{"formula": "CuTe", "case": "sheet, +3% biaxial strain in its plane", "xc": "DFT-PBE", "WF [eV]": 4.75}
{"formula": "monoclinic Ga7 P4 Sb3", "sg": "Cm, no. 8", "case": "Cm atomic arrangement with 57% mixed pairs", "xc": "hybrid DFT (HSE06)", "calculated electronic band gap [eV]": 1.12}
{"formula": "Sc2Ge2Te5", "sg": "P-3m1", "xc": "PW91", "remark": "doubtful: it includes the strain energy of another functional's geometry", "ΔHf [eV atom⁻¹]": -0.70}
{"formula": "AlMoN2", "sg": "P-3m1", "xc": "revPBE", "average volume per atom [Å3/atom]": 9.5}
{"formula": "AlBAs2", "sg": "R3m", "xc": "optB88-vdW", "average volume per atom [Å3/atom]": 19.0}
{"formula": "cubic GaAs", "case": "+1% equibiaxial strain in (110)", "xc": "DFT-PBEsol", "strain energy [meV per atom]": 1.938, "half-trace of the in-plane stress tensor (compression negative) [GPa]": 1.477}
{"formula": "hexagonal Cu2 H2 Th1", "sg": "P6/mmm, no. 191", "xc": "DFT-PBEsol", "average volume per atom [Å3/atom]": 11.9}
{"formula": "tetragonal Bi2 Sn1 Te4", "sg": "I-4m2, no. 119", "case": "at the lattice parameters of GeBi2Te4", "xc": "hybrid DFT (HSE06)", "calculated electronic band gap [eV]": 0.00}
{"formula": "Ga2AlN3", "sg": "P3m1", "case": "+3% biaxial strain in the (0001) plane", "xc": "DFT-PBEsol", "strain energy [meV per atom]": 26.44, "half-trace of the in-plane stress tensor (compression negative) [GPa]": 12.27}
{"formula": "cubic As1 Tb1", "sg": "Fm-3m, no. 225", "case": "-1.5% equibiaxial strain in (001)", "xc": "SevenNet-0 (machine-learned potential)", "average volume per atom [Å3/atom]": 24.5, "experimental value": "unstrained As1 Tb1 (Fm-3m): volume 24.69 Å³/atom (diffraction)"}
{"formula": "rhombohedral Ni3 O6 Se1", "sg": "R3, no. 146", "case": "+1% equibiaxial strain in (10-10)", "xc": "PET-OMat-S (machine-learned potential)", "remark": "not the ground state", "strain energy [meV per atom]": 1.737, "half-trace of the in-plane stress tensor (compression negative) [GPa]": 2.741}
{"formula": "HfRu2IrO8", "sg": "Pmmm", "case": "+4.5% biaxial strain in the (100) plane", "xc": "DFT-PBE", "average volume per atom [Å3/atom]": 12.0}
{"formula": "rhombohedral C1 Cr1 N1 Nb1", "sg": "R3m, no. 160", "xc": "DFT-PBEsol", "density of electronic states g(E) within roughly 0.2 eV on either side of the Fermi level [states/eV per atom]": 0.408, "mean Fermi speed [10⁵ m/s]": 3.398, "spin polarization near the Fermi level [%]": 10.42}
{"formula": "rhombohedral Ag1 Al1 S2", "sg": "R3m, no. 160", "xc": "PBE0", "calculated direct band gap [eV]": 3.472, "experimental value": "Ag1 Al1 S2 (chalcopyrite, I-42d): band gap 3.13 eV"}
{"formula": "tetragonal Ca2 Ge1 Hf1 O6", "sg": "P4/mmm, no. 123", "xc": "DFT-PBEsol", "calculated electronic band gap [eV]": 2.43}
{"formula": "trigonal Se1 Sn3 Te2", "sg": "P-3m1, no. 164", "case": "+2.4% equibiaxial strain in (0001)", "xc": "PET-OMAD-S (machine-learned potential)", "frequency of the lowest Γ-point optical mode (negative values denote imaginary frequencies) [1/cm]": -27.58}
{"formula": "monoclinic O5 Ta1 V1", "sg": "P21/m, no. 11", "case": "-1% uniaxial deformation along [100]", "xc": "DFT-PBEsol", "average volume per atom [Å3/atom]": 12.7, "experimental value": "unstrained O5 Ta1 V1 (Pnma): volume 16.19 Å³/atom (diffraction)"}
{"formula": "tetragonal ordered InP0.6As0.4", "sg": "I-4m2, no. 119", "case": "+0.5% uniaxial deformation along [100]", "xc": "DFT-PBE", "average volume per atom [Å3/atom]": 27.7}
{"formula": "trigonal ordered W0.5Mo0.5SeTe", "sg": "P3m1, no. 156", "case": "P = 3 GPa", "xc": "GLLB-SC", "calculated electronic band gap [eV]": 0.79}
{"formula": "rhombohedral B3 Ga1 N3 Sb1", "sg": "R3m, no. 160", "xc": "PBE+D3", "remark": "doubtful: it includes the strain energy of another functional's geometry", "ΔHf [eV atom⁻¹]": -0.41}
{"formula": "CsMgI3", "sg": "P63/mmc", "xc": "r2SCAN+rVV10", "electron band mass [m_e]": 0.58}
{"formula": "trigonal Al5 In1 P6", "sg": "P3m1, no. 156", "xc": "GFN1-xTB (tight binding)", "frequency of the lowest Γ-point optical mode (negative values denote imaginary frequencies) [1/cm]": 40.07}
{"formula": "KMn4SbO7", "sg": "Cmc21", "xc": "PBE+U", "length of lattice vector a [Å]": 6.423, "b lattice parameter [Å]": 11.01, "c-axis lattice parameter [Å]": 10.36}
{"formula": "orthorhombic Ge2 Pd1 Ru1", "sg": "Pmc21, no. 26", "xc": "DFT (r2SCAN)", "average volume per atom [Å3/atom]": 15.3}
{"formula": "hexagonal Ba2 Cl2 K1 P1", "sg": "P-6m2, no. 187", "xc": "DFT-PBE", "ΔHf [eV atom⁻¹]": -1.71}
{"formula": "Mn3Sb", "sg": "Pm-3m", "xc": "DFT-PBEsol", "compression modulus [GPa]": 197}
{"formula": "Ca1 O4 Sn3", "case": "nanosheet, biaxial in-plane strain ε = +1%", "xc": "PBEsol+D3(BJ)", "remark": "doubtful", "electron affinity (EA) [eV]": 2.60}
{"formula": "In2Ga2P3As", "sg": "R3m", "case": "+2% uniaxial strain along [0001]", "xc": "PET-OMat-S (machine-learned potential)", "average volume per atom [Å3/atom]": 24.7}
{"formula": "Ba4CdO5", "sg": "I4/mmm", "case": "on the lattice of Ba4SrO5", "xc": "WC", "calculated direct band gap [eV]": 1.851}
{"formula": "TiWNi4", "sg": "F-43m", "xc": "DFT-PBE", "average volume per atom [Å3/atom]": 12.4}
{"formula": "tetragonal Br2 Cr2 O5 Sr3", "sg": "I4/mmm, no. 139", "xc": "MACE-MPA-0 (machine-learned potential)", "frequency of the lowest Γ-point optical mode (negative values denote imaginary frequencies) [1/cm]": 31.63}
{"formula": "monoclinic Pt1 S4 Ta1", "sg": "P2/m, no. 10", "xc": "PBE+D3(BJ)", "density of electronic states g(E) within roughly 0.2 eV on either side of the Fermi level [states/eV per atom]": 0.572}